Simulation summary

* rock-salt ZrN (Fm-3m), -1.5% biaxial strain in the (001) plane: DFT (PBE) (remark: without LO-TO splitting) highest Γ-point phonon frequency 519 cm⁻¹
* Cu3Rh (Cmmm), ε_biax = +1.5% in the (001) plane, all other strains zero: DFT (PBE) (remark: without LO-TO splitting) highest Γ-point phonon frequency 232 cm⁻¹
* WC-type MoP: DFT (LDA) (remark: without LO-TO splitting) highest Γ-point phonon frequency 422 cm⁻¹ [experimental value: highest zone-centre phonon = 409 cm⁻¹ (single crystal, Raman at room temperature)]
* MgZnO2 (Pmma), +1% biaxial strain in the (100) plane: PBE+D3(BJ) (remark: without LO-TO splitting) highest Γ-point phonon frequency 523 cm⁻¹
* PdZrSi2 (Pmn2_1): PET-OMat-S (machine-learned potential) (remark: without LO-TO splitting) highest Γ-point phonon frequency 349 cm⁻¹
* MoSSe, ultrathin sheet, isotropic in-plane strain of +0.5%: DFT (PBE) (remark: without LO-TO splitting) highest Γ-point phonon frequency 427 cm⁻¹
* Ni7Pt5Fe4 (P-4m2): EAM (force field) (remark: without LO-TO splitting) highest Γ-point phonon frequency 274 cm⁻¹
* SiGe (P21/m), +2% biaxial strain in the (001) plane: DFT (r2SCAN) (remark: without LO-TO splitting) highest Γ-point phonon frequency 480 cm⁻¹ [experimental value: Si0.5Ge0.5 (diamond-type random alloy, Fd-3m): highest zone-centre phonon = 490 cm⁻¹ (film, 300 K, Raman scattering)]
* In2GeSiO7 (Cm): SevenNet-0 (machine-learned potential) (remark: without LO-TO splitting) highest Γ-point phonon frequency 1033 cm⁻¹
* GaBP2 (P3m1): DFT (r2SCAN) (remark: without LO-TO splitting) highest Γ-point phonon frequency 741 cm⁻¹
* AlCuSSe (R3m), -2.25% equibiaxial strain in (11-20): PET-MAD-S 1.6 (machine-learned potential) (remark: without LO-TO splitting) highest Γ-point phonon frequency 537 cm⁻¹
* ScMgSe2I (I-4m2), external pressure of 3 GPa: DFT (PBEsol) (remark: without LO-TO splitting) highest Γ-point phonon frequency 321 cm⁻¹
* Sc2InAlN4 (Cm), at 10 GPa: DFT (PBE) (remark: without LO-TO splitting) highest Γ-point phonon frequency 667 cm⁻¹
* Pb5S2Se3 (C2/m): MACE-MPA-0 (machine-learned potential) (remark: without LO-TO splitting) highest Γ-point phonon frequency 190 cm⁻¹
* HgPbS2 (P-4m2): DFT (PBEsol) (remark: without LO-TO splitting) highest Γ-point phonon frequency 252 cm⁻¹
* BaAl4 (I4/mmm), at 6 GPa: optB88-vdW (remark: without LO-TO splitting) highest Γ-point phonon frequency 367 cm⁻¹
* ScInNP (P3m1): DFT (PBE) (remark: without LO-TO splitting) highest Γ-point phonon frequency 457 cm⁻¹
* A-type Y2O3 (P-3m1), at 2.5 GPa: DFT (PBE) (remark: without LO-TO splitting) highest Γ-point phonon frequency 495 cm⁻¹ [experimental value: Y2O3 (Ia-3) at ambient pressure: highest zone-centre phonon = 592 cm⁻¹ (powder, Raman)]
* SnCu3CdSiO8 (R3m): MACE-MPA-0 (machine-learned potential) (remark: without LO-TO splitting) highest Γ-point phonon frequency 936 cm⁻¹
* In4P3Sb (Cm): GFN1-xTB (tight binding) (remark: without LO-TO splitting) highest Γ-point phonon frequency 339 cm⁻¹
* L12 Cu3Pt: DFT (PBE) (remark: without LO-TO splitting) highest Γ-point phonon frequency 223 cm⁻¹
* ordered In0.5Al1.5AsN (C2): PET-OMAD-S+D3(BJ) (machine-learned potential) (remark: without LO-TO splitting) highest Γ-point phonon frequency 656 cm⁻¹
* Sr2ScTaO6 (Amm2): MACE-MPA-0 (machine-learned potential) (remark: without LO-TO splitting) highest Γ-point phonon frequency 786 cm⁻¹
* alpha-AlF3 (R-3c): DFT (PBEsol) (remark: without LO-TO splitting) highest Γ-point phonon frequency 694 cm⁻¹